Computed values

## hexagonal strontium nickelate(10-10) surface in P63mc, #186, 13.9 Å film
SOGGA results
electron affinity: 2.88 eV

## tetragonal La2Sb in I4/mmm, #139
PET-MAD-S 1.6 (machine-learned potential) results
volume: 32.8 Å³/atom
experiment: volume = 32.32 Å³/atom (diffraction)

## tetragonal AgCd2AlS4 in I-42m, #121, Ge atom occupying an Al lattice site, 1 in 4
DFT-PBEsol results
calculated widest band gap in the vicinity of the Fermi level: 0.819 eV
calculated energy of the lowest unoccupied state relative to the highest occupied state: 0.000 eV

## AuHgS in C2/m
PET-OMAD-S (machine-learned potential) results
volume: 23.6 Å³/atom

## IrCo6Pt in Pmmm, neutral Co-on-Ir antisite, 32-atom cell, from the pure elements
PET-OMat-S (machine-learned potential) results
ΔE_f: -0.17 eV

## In4Ag3AuAs8 in P-1
DFT-PBEsol results
average distance from Ag to its 6 nearest neighbors: 2.741 Å

## trigonal Ge4Si5C3 in P3m1, #156, neutral Si-site vacancy (site 4 of 5), 48-atom cell, from the pure elements
DFT-r2SCAN results
remark: doubtful: a label or description may not fit the structure that was computed
ΔE_f: -0.63 eV

## tetragonal Pb3SnS2Se2(110) surface in P4/mmm, #123, 14.9 Å film
DFT-HSE06 results
calculated minimum direct energy gap: 0.734 eV